{"compound": "orthorhombic Y4SbS2", "space_group": "Cmcm, #63", "method": "hybrid DFT (HSE06)", "calculated E_gap [eV]": 0.00}
{"compound": "V15RuP64", "space_group": "C2", "method": "hybrid DFT (HSE06)", "calculated E_gap [eV]": 1.01}
{"compound": "trigonal HfAl4C4", "space_group": "P-3m1, #164", "method": "hybrid DFT (HSE06)", "calculated E_gap [eV]": 0.00}
{"compound": "tetragonal ErAgTe2", "space_group": "P-42_1m, #113", "method": "hybrid DFT (HSE06)", "remark": "4f levels left out", "calculated E_gap [eV]": 1.41}
{"compound": "trigonal Rb24La7GaSb16O48", "space_group": "P-3m1, #164", "method": "hybrid DFT (HSE06)", "calculated E_gap [eV]": 3.78}
{"compound": "scheelite scandium vanadate", "experiment": "ScVO4 (I41/amd): optical gap 3.49 eV (77 K, lowest band of the luminescence excitation spectrum)", "method": "GW (G0W0@r2SCAN)", "calculated E_gap [eV]": 4.11}
{"compound": "hexagonal indium monotelluride", "space_group": "P6_3/mmc, #194", "experiment": "InTe (P63/mmc): band gap 1.8 eV (film, 2 layers, scanning tunnelling spectroscopy)", "method": "hybrid DFT (HSE06)", "calculated E_gap [eV]": 1.02}
{"compound": "rhombohedral Ag3AsSe3", "space_group": "R3c, #161", "method": "hybrid DFT (HSE06)", "calculated E_gap [eV]": 1.46}
{"compound": "alumotantite (aluminium tantalate)", "method": "DD-r2SCANH with spin-orbit coupling", "calculated E_gap [eV]": 5.84}
{"compound": "triclinic AgHf7O16", "space_group": "P1, #1", "method": "hybrid DFT (HSE06)", "calculated E_gap [eV]": 1.44}
{"compound": "Sr7Mn4GaSb4O24", "space_group": "P1", "method": "hybrid DFT (HSE06)", "calculated E_gap [eV]": 1.09}
{"compound": "triclinic GaSb2Te2Cl4", "space_group": "P-1, #2", "method": "hybrid DFT (HSE06)", "calculated E_gap [eV]": 1.14}
{"compound": "AgZnInTe3", "space_group": "I-42d", "method": "G0W0 with spin-orbit coupling", "calculated E_gap [eV]": 1.13}
{"compound": "cubic Fe11Si5", "space_group": "Pm-3m, #221", "method": "DFT (r2SCAN)", "calculated E_gap [eV]": 0.00}
{"compound": "Na2VO3", "space_group": "C2/m", "method": "hybrid DFT (HSE06)", "calculated E_gap [eV]": 2.99}
{"compound": "tetragonal Zn2AuBS4", "space_group": "I-42m, #121", "method": "hybrid DFT (HSE06)", "calculated E_gap [eV]": 2.35}
{"compound": "cubic Mg6VO8", "space_group": "Fm-3m, #225", "method": "DFT (r2SCAN)", "calculated E_gap [eV]": 0.69}
{"compound": "monoclinic Ag8Cd4Ge3NbTe12Se4", "space_group": "Cm, #8", "method": "hybrid DFT (HSE06)", "calculated E_gap [eV]": 0.50}
{"compound": "tetragonal Li8BiMg48Sc7O64", "space_group": "I4/mmm, #139", "method": "DFT (r2SCAN)", "calculated E_gap [eV]": 3.75}
{"compound": "rhombohedral PmAg3Te3", "space_group": "R-3, #148", "method": "hybrid DFT (HSE06)", "remark": "4f levels left out", "calculated E_gap [eV]": 1.69}
{"compound": "Y6GaSe5", "space_group": "C2/m", "method": "r2SCANh", "calculated E_gap [eV]": 0.00}
{"compound": "orthorhombic PrUTe6", "space_group": "Amm2, #38", "method": "r2SCAN+rVV10", "remark": "4f levels left out", "calculated E_gap [eV]": 0.00}
{"compound": "orthorhombic perovskite cadmium hafnate", "method": "DD-r2SCANH with spin-orbit coupling", "calculated E_gap [eV]": 4.87}
{"compound": "rhombohedral Cs2Zr(BO3)2", "space_group": "R-3m, #166", "method": "hybrid DFT (HSE06)", "calculated E_gap [eV]": 5.19}